DFT results

formula & space group & case & functional & remark & result & expt. \\
\hline
Sn2V & I4/mcm & (1 0 1) surface plane, 8.3 Å film & r2SCAN & - & work function 4.38 eV & - \\
Lu5Rh3 & P63/mcm & neutral Lu vacancy (8-fold site), 32-atom cell, Rh-rich & PBEsol & - & defect formation energy 0.61 eV & - \\
Pt8Ti & I4/mmm & substitutional Ge impurity at the Pt site (next to 11 Pt and 1 Ti), 6.25% Ge & PBEsol & - & density of states within about 0.4 eV of the Fermi level 0.695 states/eV per atom & - \\
chalcopyrite SnZnP2 & - & substitutional Bi impurity at the P site, 25% Bi & HSE06 & - & lattice constant a 5.868 Å; lattice constant c 11.73 Å; mean distance from the doped site to its 4 nearest neighbours 2.762 Å; change in volume per atom 10.95 % & - \\
LaPt4Ga6 & P-6m2 & Cu substituting for Pt (8-fold site), 1 in 12 & r2SCAN & - & density of states within about 0.4 eV of the Fermi level 0.340 states/eV per atom & - \\
Ti3Al & I4/mmm & Zn substituting for Al, 1 in 9 & r2SCAN & - & lattice constant a 3.959 Å; lattice constant c 8.462 Å; mean distance from the doped site to its 12 nearest neighbours 2.866 Å; change in volume per atom -0.378 % & - \\
UOSe & P4/nmm & - & PET-OMat-S (machine-learned potential) & - & volume 17.7 Å³/atom & volume = 17.70 Å³/atom (diffraction) \\
Sr4N2HBr & R-3m & neutral vacancy on the H sublattice, 32-atom cell & r2SCAN & - & net spin moment of the cell 1 μB; largest spin moment on one atom 0.027 μB & - \\
RuLaBa2O6 & R-3 & substitutional Ti impurity at the Ba site, 1 in 8 & r2SCAN & not the ground state & net spin moment of the cell 10 μB; largest spin moment on one atom 1.590 μB & - \\
RuLaCa2O6 & Pc & - & PBEsol+DMFT & not the ground state & largest lasting moment of a d shell in the paramagnet 2.392 μB; largest instantaneous moment of a d shell 2.701 μB & - \\
ScSb3Se4Te2 & Cm & sheet, 1 layer & r2SCAN+D3(BJ) & - & cleavage energy 0.36 J/m2 & - \\
Cs5CuAs2 & R-3m & (10-10) surface, 7.1 Å film & HSE06 & doubtful: it includes the strain energy of another functional's geometry & surface energy 0.18 J/m2 & - \\
MoTaHf2Ge2 & Pmc21 & - & PBEsol & - & energy of formation -0.66 eV/atom & - \\
WV2TiN2 & Imm2 & (1 0 0) surface plane, 5.9 Å film & HSE06 & - & density of states within about 0.2 eV of the Fermi level 0.483 states/eV per atom & - \\
Ba3Sr2Pd & Immm & - & OFR2 & - & density of states within about 0.2 eV of the Fermi level 1.028 states/eV per atom & - \\
GdMg3 & Fm-3m & substitutional Ca impurity at the Gd site, 1 in 8 & MACE-MPA-0 (machine-learned potential) & not the ground state & substitution energy 0.13 eV & - \\
Al5Co2 & P63/mmc & substitutional Hg impurity at the Al site (next to 6 Al and 6 Co), 1 in 20 & r2SCAN & - & density of states within about 0.4 eV of the Fermi level 0.333 states/eV per atom & - \\
SnK2Br4 & C2/m & (1 0 0) surface plane, 18.6 Å film & optB88-vdW & - & ionization energy 5.17 eV & - \\
ZnHg3Cd2S6 & P3m1 & neutral antisite Cd on the Zn sublattice, 48-atom cell, from the pure elements & PBEsol & - & defect formation energy 0.07 eV & - \\
AlCoNb & Pnma & - & r2SCAN & - & density of states within about 0.4 eV of the Fermi level 0.717 states/eV per atom & - \\
Al2AgTi & I-4m2 & - & EAM (force field) & doubtful: it relaxed to a cell whose proportions differ from the given one's by over 8% & bulk modulus 82 GPa & - \\
β-Ga2Se3 & Cc & substitutional Hg impurity at the Ga site (site 2 of 2), 1 in 20 & r2SCAN & - & substitution energy 1.89 eV & - \\
Ni2PdPt & - & (11-20) film, about 8 Å thick, with Co for the outermost Pd & r2SCAN & - & density of states within about 0.2 eV of the Fermi level 0.858 states/eV per atom; spin polarisation near the Fermi level -67.47 %; largest spin moment on one atom 2.243 μB & - \\
TiAu2Zn2 & Cmcm & (001) surface, 8.6 Å film & r2SCAN & - & mean distance to the nearest neighbour 2.656 Å; distance between the film's outermost nuclei 7.695 Å; shortest distance between two atoms 2.588 Å & - \\
Ni5Mo & P-62m & (10-10) surface plane, 11.3 Å film & PET-OMat-S (machine-learned potential) & - & surface energy 2.44 J/m2 & - \\
Mn2Rh3Ge & - & (010) film, about 13 Å thick (on the ordered crystal's own axes) & PBEsol+DMFT & - & calculated band gap 0.00 eV & - \\
Co5MoTi6 & Immm & (0 0 1) surface plane, 18.8 Å film & PBEsol & - & calculated band gap 0.00 eV & - \\
NiPd2Pt3Co4 & P4/mmm & (1 1 0) surface plane, 5.6 Å film & r2SCAN & - & calculated band gap 0.00 eV & - \\
AlIn7 & Fm-3m & - & PBEsol & doubtful & density of states within about 0.4 eV of the Fermi level 0.569 states/eV per atom & - \\
Sn4Au2Pd & C2/m & - & r2SCAN & - & volume 23.0 Å³/atom & - \\
PbGa11Pd2Ru10 & P1 & - & HSE06 & - & density of states within about 0.4 eV of the Fermi level 0.279 states/eV per atom & - \\
WTeO6 & R-3 & - & PBEsol & - & median energy of the optical transitions 4.749 eV; energy of mixing from TeO3 and WO3 in the R-3c structure 10.52 meV/atom & - \\